formula	symmetry	case	experimental value	theory	result
Nb2PN	P63/mmc	-	-	PBEsol	enthalpy of formation -1.06 eV per atom
YLuTa2S8	P2/m	superlattice period 1 + 1	-	HSE06+D3	V/N 23.2 Å³ per atom
GdH3 (gadolinium(III) hydride)	P63/mmc	-	-	WC	magnetic moment per atom 1.75 μB per atom
Zn2HfSnO6	R3	superlattice period 1 + 1	-	PBEsol	enthalpy of formation -2.13 eV per atom
V2Ru4ZnSi	P4/mmm	1 + 1 superlattice	-	TM	electronic DOS in a window of about ±0.4 eV centered on the Fermi energy 0.260 states/eV per atom
LaYAl2O6	P4/mmm	superlattice period 1 + 1	-	HSE06	onset of the high-absorption region (α ≥ 10/μm) 6.550 eV; 589 nm reflectivity 10.87 %; refractive index at 589 nm 1.984; extinction coefficient at 589 nm 0.000; refractive index at 193 nm 2.566; extinction coefficient at 193 nm 0.122
Cu2GeTeSe2	Cmc21	-	-	N12	median ħω of optical transitions 2.320 eV
AgAuAl2	Pm	superlattice period 3 + 3	-	r2SCAN	electronic DOS in a window of about ±0.4 eV centered on the Fermi energy 0.207 states/eV per atom
VPd2Pt2	P4/n	superlattice period 2 + 2	-	MS-B86bl	electronic DOS in a window of about ±0.4 eV centered on the Fermi energy 1.066 states/eV per atom
rutile germanium oxide	P42/mnm	-	refractive index 2.016 (crystalline, 6-coordinated Ge, at 589 nm, mean over crystal directions if anisotropic)	AM05	onset of the high-absorption region (α ≥ 10/μm) 4.068 eV; 589 nm reflectivity 15.06 %; refractive index at 589 nm 2.268; extinction coefficient at 589 nm 0.027; refractive index at 193 nm 2.349; extinction coefficient at 193 nm 0.535
Ga2VPO8	P-4	superlattice period 1 + 1	-	SCAN	theoretical band gap E_g 4.10 eV
CaIrO3 (calcium iridate)	Cmcm	-	saturation moment per atom 0.008 μB (polycrystal, 5 K, SQUID magnetometry)	PBEsol+SOC	magnetic moment per atom 0.01 μB per atom